Calculated properties

We ran DFT (r2SCAN) on Be₄FeGe (beryllium iron germanide) (#216) and found that its longitudinal speed of sound in a polycrystal is 7.442 km/s, its transverse speed of sound in a polycrystal is 4.327 km/s and its elastic Debye temperature is 694.6 K.
We ran DFT (r2SCAN) on MgRuCo2C (P4/mmm) and found that its longitudinal speed of sound in a polycrystal is 5.541 km/s, its transverse speed of sound in a polycrystal is 2.938 km/s and its elastic Debye temperature is 432.0 K.
When intermetallic RhZn₇ (#225) (on the lattice of RhPd7) is calculated with SG4, the longitudinal speed of sound in a polycrystal is 4.138 km/s, the transverse speed of sound in a polycrystal is 2.061 km/s and the elastic Debye temperature is 283.1 K.
When intermetallic ZrNiCuIn (#216) is calculated with PET-OMat-S (machine-learned potential), the longitudinal speed of sound in a polycrystal is 4.751 km/s, the transverse speed of sound in a polycrystal is 2.407 km/s and the elastic Debye temperature is 318.3 K.
When intermetallic YOs₂ (#227) is calculated with PET-OMat-S (machine-learned potential), the longitudinal speed of sound in a polycrystal is 4.116 km/s, the transverse speed of sound in a polycrystal is 1.393 km/s and the elastic Debye temperature is 179.3 K. Experiment gives YOs2 (hexagonal Laves C14, MgZn2-type, P63/mmc) a Debye temperature of 291 K (calorimetric, low-temperature heat capacity).
We ran PET-OMat-S (machine-learned potential) on intermetallic AgInSn (#216) (on the lattice of CuInSn) and found that its longitudinal speed of sound in a polycrystal is 3.989 km/s, its transverse speed of sound in a polycrystal is 1.262 km/s and its elastic Debye temperature is 152.7 K.
When Y4As3P (Pm-3m) is calculated with DFT (PBEsol), the longitudinal speed of sound in a polycrystal is 5.432 km/s, the transverse speed of sound in a polycrystal is 3.232 km/s and the elastic Debye temperature is 373.0 K.
When rock-salt strontia (#225) is calculated with PET-OMat-S (machine-learned potential), the longitudinal speed of sound in a polycrystal is 5.673 km/s, the transverse speed of sound in a polycrystal is 3.364 km/s and the elastic Debye temperature is 426.3 K. Experimentally, it has a longitudinal speed of sound of 5.761 km/s (240 K, Hill average of single-crystal elastic constants), a transverse speed of sound of 3.43 km/s (rock salt, single crystal, 300 K, Hill average from single-crystal constants, ultrasonic pulse) and a Debye temperature of 438.1 K (rock salt, 298 K, from elastic constants, Hill average of single-crystal elastic constants, ultrasonic pulse).
When MgCoIrSn (F-43m) is calculated with MACE-MPA-0 (machine-learned potential), the longitudinal speed of sound in a polycrystal is 4.502 km/s, the transverse speed of sound in a polycrystal is 2.277 km/s and the elastic Debye temperature is 305.6 K.
We ran PET-MAD-S 1.6 (machine-learned potential) on intermetallic TaHfW₂ (#225) and found that its longitudinal speed of sound in a polycrystal is 3.809 km/s, its transverse speed of sound in a polycrystal is 1.706 km/s and its elastic Debye temperature is 220.5 K.
When CdV2O4 (Cmcm) is calculated with DFT (r2SCAN) (remark: not the ground state; doubtful: it relaxed to a cell whose proportions differ from the given one's by over 8%), the longitudinal speed of sound in a polycrystal is 6.459 km/s, the transverse speed of sound in a polycrystal is 2.670 km/s and the elastic Debye temperature is 411.2 K.
When Cs₃SO₄F (#215) is calculated with SevenNet-l3i5 (machine-learned potential), the longitudinal speed of sound in a polycrystal is 3.153 km/s, the transverse speed of sound in a polycrystal is 1.712 km/s and the elastic Debye temperature is 196.7 K.
We ran EAM (force field) on B2 CoTi (#221) and found that its longitudinal speed of sound in a polycrystal is 5.199 km/s, its transverse speed of sound in a polycrystal is 2.190 km/s and its elastic Debye temperature is 304.6 K. Experiment gives CoTi (Pm-3m) a Debye temperature of 400 K (from elastic constants, quoted from Siethoff).
We ran SevenNet-0 (machine-learned potential) on Hf4GaSe8 (F-43m) and found that its longitudinal speed of sound in a polycrystal is 2.614 km/s, its transverse speed of sound in a polycrystal is 1.220 km/s and its elastic Debye temperature is 139.1 K.
When BaNiSi (barium nickel silicide) (#198) is calculated with PET-OMat-S (machine-learned potential), the longitudinal speed of sound in a polycrystal is 4.063 km/s, the transverse speed of sound in a polycrystal is 2.034 km/s and the elastic Debye temperature is 238.7 K.
We ran MACE-MPA-0 (machine-learned potential) on USi3 (Pm-3m) and found that its longitudinal speed of sound in a polycrystal is 5.654 km/s, its transverse speed of sound in a polycrystal is 3.398 km/s and its elastic Debye temperature is 441.1 K.